{"formula": "cubic BaFeO3", "sg": "Pm-3m", "case": "+2.4% uniaxial strain along [001], other dimensions held", "xc": "TM", "density of electronic states g(E) within roughly 0.2 eV on either side of the Fermi level [states/eV per atom]": 0.233, "electron spin polarization in an energy window around EF [%]": -13.32, "highest spin moment of any atom [μB]": 2.996, "strain energy per atom [meV/atom]": 4.963, "axial stress under uniaxial loading (tensile positive) [GPa]": 5.411}
{"formula": "orthorhombic GeSi4C", "sg": "Imm2, no. 44", "xc": "r²SCAN+rVV10", "density of electronic states g(E) within roughly 0.2 eV on either side of the Fermi level [states/eV per atom]": 0.016}
{"formula": "cubic ScAgLi2", "sg": "Fm-3m, no. 225", "xc": "MS0", "density of electronic states g(E) within roughly 0.2 eV on either side of the Fermi level [states/eV per atom]": 1.239, "Fermi-surface average of vF [10⁵ m/s]": 2.756}
{"formula": "rhombohedral Sc4RuPd2Zn", "sg": "R-3m, no. 166", "xc": "TM", "remark": "doubtful: the k-mesh, or the interpolation on it, may be too coarse", "density of electronic states g(E) within roughly 0.2 eV on either side of the Fermi level [states/eV per atom]": 0.566}
{"formula": "WC-type molybdenum monophosphide", "case": "sheared by +2.4% between the [11-20] and [0001] axes", "xc": "r²SCAN+D3(BJ)-ATM", "density of electronic states g(E) within roughly 0.2 eV on either side of the Fermi level [states/eV per atom]": 0.368, "Fermi-surface average of vF [10⁵ m/s]": 6.448, "strain energy per atom [meV/atom]": 4.677, "shear stress τ [GPa]": 4.356}
{"formula": "cubic Ag3Ga", "sg": "Pm-3m, no. 221", "xc": "DFT (PBEsol)", "density of electronic states g(E) within roughly 0.2 eV on either side of the Fermi level [states/eV per atom]": 0.320, "Fermi-surface average of vF [10⁵ m/s]": 11.05, "GH [GPa]": 26.90, "Young's modulus (Voigt–Reuss–Hill average) [GPa]": 74.66, "elastic stiffness constant C11 [GPa]": 126.7, "elastic stiffness constant C12 [GPa]": 102.8}
{"formula": "tetragonal Co4AgAl5", "sg": "P4/mmm, no. 123", "xc": "DFT (PBEsol)", "density of electronic states g(E) within roughly 0.2 eV on either side of the Fermi level [states/eV per atom]": 0.478, "electron spin polarization in an energy window around EF [%]": 13.37, "GH [GPa]": 79.41, "Young's modulus (Voigt–Reuss–Hill average) [GPa]": 204.8, "elastic stiffness constant C11 [GPa]": 271.9, "elastic stiffness constant C12 [GPa]": 94.59}
{"formula": "tetragonal CaPd2SiP", "sg": "I4mm, no. 107", "xc": "MS0", "density of electronic states g(E) within roughly 0.2 eV on either side of the Fermi level [states/eV per atom]": 0.418}
{"formula": "ScCo2", "sg": "Fd-3m", "xc": "OFR2", "density of electronic states g(E) within roughly 0.2 eV on either side of the Fermi level [states/eV per atom]": 0.906, "electron spin polarization in an energy window around EF [%]": -33.27, "highest spin moment of any atom [μB]": 1.092}
{"formula": "Nb5Pd2", "sg": "I4/mmm", "xc": "DFT (LDA)", "density of electronic states g(E) within roughly 0.2 eV on either side of the Fermi level [states/eV per atom]": 0.918}
{"formula": "L10 NbIr", "case": "+2% [001] uniaxial strain", "xc": "DFT (PBEsol)", "density of electronic states g(E) within roughly 0.2 eV on either side of the Fermi level [states/eV per atom]": 0.879, "Fermi-surface average of vF [10⁵ m/s]": 6.087, "axial stress under uniaxial loading (tensile positive) [GPa]": 5.871}
{"formula": "U2Cu2In", "sg": "P4/mbm", "xc": "DFT (PBEsol)", "remark": "not the ground state", "density of electronic states g(E) within roughly 0.2 eV on either side of the Fermi level [states/eV per atom]": 2.118, "electron spin polarization in an energy window around EF [%]": 60.60, "elastic stiffness constant C11 [GPa]": 77.20, "elastic stiffness constant C12 [GPa]": 163.4, "elastic stiffness constant C13 [GPa]": 74.67, "elastic stiffness constant C33 [GPa]": 175.0}
{"formula": "Cu3AgSn5", "sg": "I-4m2", "xc": "DFT (r2SCAN)", "remark": "doubtful", "density of electronic states g(E) within roughly 0.2 eV on either side of the Fermi level [states/eV per atom]": 0.340}
{"formula": "tetragonal Ti2Mn2VNiAl2", "sg": "P-4m2, no. 115", "xc": "DFT (PBEsol)", "remark": "doubtful", "density of electronic states g(E) within roughly 0.2 eV on either side of the Fermi level [states/eV per atom]": 0.921, "highest spin moment of any atom [μB]": 2.027}
{"formula": "trigonal barium silicide", "case": "biaxially strained by +1.5% in the (11-20) plane", "xc": "r²SCAN+D3(BJ)", "density of electronic states g(E) within roughly 0.2 eV on either side of the Fermi level [states/eV per atom]": 0.267, "Fermi-surface average of vF [10⁵ m/s]": 5.733}
{"formula": "tetragonal PbNiBiF", "sg": "P4/nmm, no. 129", "xc": "hybrid DFT (HSE06)", "density of electronic states g(E) within roughly 0.2 eV on either side of the Fermi level [states/eV per atom]": 0.378}
{"formula": "monoclinic W3SSe5", "sg": "Cm, no. 8", "xc": "rev-vdW-DF2", "density of electronic states g(E) within roughly 0.2 eV on either side of the Fermi level [states/eV per atom]": 0.411}
{"formula": "trigonal Nb4V2Mo3", "sg": "P-3m1, no. 164", "case": "+2% (0001) biaxial strain, out-of-plane dimension fixed", "xc": "r²SCAN+rVV10", "density of electronic states g(E) within roughly 0.2 eV on either side of the Fermi level [states/eV per atom]": 1.072}
{"formula": "CoPt3Ni4", "sg": "Imm2", "case": "-1% biaxial strain in the (100) plane", "xc": "DFT (PBEsol)", "density of electronic states g(E) within roughly 0.2 eV on either side of the Fermi level [states/eV per atom]": 1.331, "electron spin polarization in an energy window around EF [%]": -59.13, "highest spin moment of any atom [μB]": 1.871, "strain energy per atom [meV/atom]": 2.252, "average in-plane normal stress (+ tensile, − compressive) [GPa]": -2.937}
{"formula": "monoclinic chromium monosilicide", "sg": "P2_1/c, no. 14", "case": "-3% [100] uniaxial strain", "xc": "WC", "density of electronic states g(E) within roughly 0.2 eV on either side of the Fermi level [states/eV per atom]": 0.628}
{"formula": "Ge3S4Te2", "sg": "P3m1", "case": "+1% biaxial strain in the (0001) plane, other dimensions held", "xc": "r²SCAN+D3(BJ)", "density of electronic states g(E) within roughly 0.2 eV on either side of the Fermi level [states/eV per atom]": 0.499, "strain energy per atom [meV/atom]": 2.244, "average in-plane normal stress (+ tensile, − compressive) [GPa]": 1.631}
{"formula": "monoclinic Hf2PtSi2", "sg": "C2/m, no. 12", "xc": "DFT (r2SCAN)", "density of electronic states g(E) within roughly 0.2 eV on either side of the Fermi level [states/eV per atom]": 0.412, "GH [GPa]": 74.75, "Young's modulus (Voigt–Reuss–Hill average) [GPa]": 197.0, "ν (Hill average)": 0.318, "polycrystalline longitudinal sound velocity [km/s]": 4.800, "aggregate shear-wave velocity VS [km/s]": 2.480}
{"formula": "Fe2MnNi", "sg": "Fm-3m", "xc": "DFT (LDA)", "density of electronic states g(E) within roughly 0.2 eV on either side of the Fermi level [states/eV per atom]": 2.176, "Fermi-surface average of vF [10⁵ m/s]": 1.319, "electron spin polarization in an energy window around EF [%]": -10.33, "highest spin moment of any atom [μB]": 2.406}
{"formula": "trigonal Co2Ga2Se5", "sg": "P-3m1, no. 164", "xc": "rVV10", "density of electronic states g(E) within roughly 0.2 eV on either side of the Fermi level [states/eV per atom]": 0.250, "electron spin polarization in an energy window around EF [%]": 87.30, "highest spin moment of any atom [μB]": 1.026, "spin-orbit-induced magnetic anisotropy energy (positive for an easy axis) [meV/atom]": -0.008, "volumetric magnetocrystalline anisotropy Kmc (positive for easy axis, negative for easy plane) [MJ/m³]": -0.063, "orbital contribution to the magnetic moment of the most magnetic element [μB]": 0.069}
{"formula": "tetragonal Ti4CuAl", "sg": "P4/mmm, no. 123", "case": "biaxially strained by -0.75% in the (110) plane", "xc": "vdW-DF3-opt1", "density of electronic states g(E) within roughly 0.2 eV on either side of the Fermi level [states/eV per atom]": 0.897}
{"formula": "orthorhombic CoPd5", "sg": "Cmmm, no. 65", "xc": "LDA (VWN)", "density of electronic states g(E) within roughly 0.2 eV on either side of the Fermi level [states/eV per atom]": 1.522, "electron spin polarization in an energy window around EF [%]": -53.52, "highest spin moment of any atom [μB]": 2.139}
{"formula": "C40 titanium disilicide", "case": "at p = 3 GPa", "xc": "DFT (PBEsol)", "density of electronic states g(E) within roughly 0.2 eV on either side of the Fermi level [states/eV per atom]": 0.392}
{"formula": "O'3-sodium nickelate", "sg": "C2/m, no. 12", "case": "biaxially strained by -0.75% in the (001) plane", "observed": "unstrained NaNiO2 (monoclinic Jahn-Teller distorted layered structure, C2/m): ordered moment 1 μB (powder, for Ni, neutron diffraction)", "xc": "DFT (LDA)", "density of electronic states g(E) within roughly 0.2 eV on either side of the Fermi level [states/eV per atom]": 0.367, "Fermi-surface average of vF [10⁵ m/s]": 1.461, "electron spin polarization in an energy window around EF [%]": 94.72, "highest spin moment of any atom [μB]": 0.690, "strain energy per atom [meV/atom]": 1.189, "average in-plane normal stress (+ tensile, − compressive) [GPa]": -2.475}
{"formula": "rhombohedral Rb4PtAs2", "sg": "R-3m, no. 166", "case": "at p = 1.5 GPa", "xc": "DFT (LDA)", "density of electronic states g(E) within roughly 0.2 eV on either side of the Fermi level [states/eV per atom]": 0.826}
{"formula": "tetragonal CrPt4AuP", "sg": "P4/mmm, no. 123", "xc": "vdW-DF2", "density of electronic states g(E) within roughly 0.2 eV on either side of the Fermi level [states/eV per atom]": 0.681, "electron spin polarization in an energy window around EF [%]": 63.62, "highest spin moment of any atom [μB]": 3.387}
{"formula": "rhombohedral Nb2V3Mo", "sg": "R-3m, no. 166", "xc": "LDA (VWN)", "remark": "doubtful: the average over energy may be far from the value at the Fermi level itself, and can even change the other way", "density of electronic states g(E) within roughly 0.2 eV on either side of the Fermi level [states/eV per atom]": 0.880}
{"formula": "orthorhombic CoNiB2", "sg": "Pmc2_1, no. 26", "xc": "DFT (r2SCAN)", "density of electronic states g(E) within roughly 0.2 eV on either side of the Fermi level [states/eV per atom]": 0.560}